Simulation summary

[r2SCAN+rVV10] CrSb(0001)/Ag2BaSnSe4(010): shortest distance across = 2.48 Å, interface dipole = -0.880 eV
[r2SCAN+rVV10 with HSE06 band edges] Pm-3m SrTiO3(100) on I4/mmm Sr3Ti2O7(001): valence offset (film less substrate) = 0.215 eV, conduction offset (film less substrate) = 0.0980 eV
[G0W0 with spin-orbit coupling] beta-quartz GeO2 [P6222]: calculated band gap = 6.81 eV [expt.: GeO2 (rutile, P42/mnm): band gap 4.6 eV (single crystal, spectroscopic ellipsometry)]
[r2SCAN+rVV10] Nb(110)/IrSb3(110): shortest distance across = 2.66 Å
[r2SCAN+rVV10] Fddd Ag2SO4(001) on P63mc ZnO(11-20): work of separation = 0.907 J/m², shortest distance across = 2.02 Å, interface dipole = 0.387 eV
[r2SCAN meta-GGA] MgTi4N5 [I4/m]: net moment = 0.00 μB per atom
[r2SCAN+rVV10] monoclinic HfZrO4(001) [ferroelectric hafnia (100)]/AlF3(01-12): work of separation = 1.84 J/m², shortest distance across = 1.83 Å, interface dipole = -1.57 eV
[r2SCAN+rVV10] Si(100)/MgSe(100): work of separation = 0.826 J/m², shortest distance across = 2.72 Å, interface dipole = 1.33 eV
[HSE06+SOC] InAs/AlSb, strained to InAs (110): electron barrier from the first layer into the second = 1.34 eV, hole barrier from the first layer into the second = -0.277 eV, calculated first layer's gap = 0.300 eV, calculated second layer's gap = 1.36 eV [expt.: the interface of AlSb with InAs: conduction band offset 1.35 eV (AlSb's edge is the higher, 300 K); the interface of InAs with AlSb: valence band offset 0.11 eV (AlSb's edge is the higher, 300 K)]
[r2SCAN+rVV10] Ni3S2(10-11)/Y2C3(100): work of separation = 2.34 J/m², shortest distance across = 2.01 Å, contact potential = 1.77 eV
[r2SCAN+rVV10] Fm-3m InTe(100) on I-4 BAsO4(100): shortest distance across = 2.60 Å, interface dipole = -0.332 eV
[r2SCAN+rVV10 with HSE06 band edges] B6As(01-12) with a CuAlS2(101) overlayer: valence offset (film less substrate) = 0.355 eV, conduction offset (film less substrate) = 0.0989 eV
[HSE06 with r2SCAN's spin-orbit shift] vertical Ca(OH)2/MoTeS heterostructure of monolayers: calculated lower sheet's gap = 1.49 eV, calculated upper sheet's gap = 5.13 eV
[r2SCAN+rVV10 with HSE06 band edges] LiAlSi(110) with a CuScS2(11-20) overlayer: valence offset (film less substrate) = -1.02 eV, conduction offset (film less substrate) = 0.369 eV
[r2SCAN+rVV10 with HSE06 band edges] vertical PbO/phosphorene heterostructure of monolayers (remark: this method failed a lab check: barrier for holes): hole barrier from the lower sheet into the upper = 0.195 eV
[r2SCAN+rVV10 with HSE06 band edges] Pnma PbCl2(001) on R-3c Al2O3(01-12): valence offset (film less substrate) = 0.585 eV, conduction offset (film less substrate) = -3.35 eV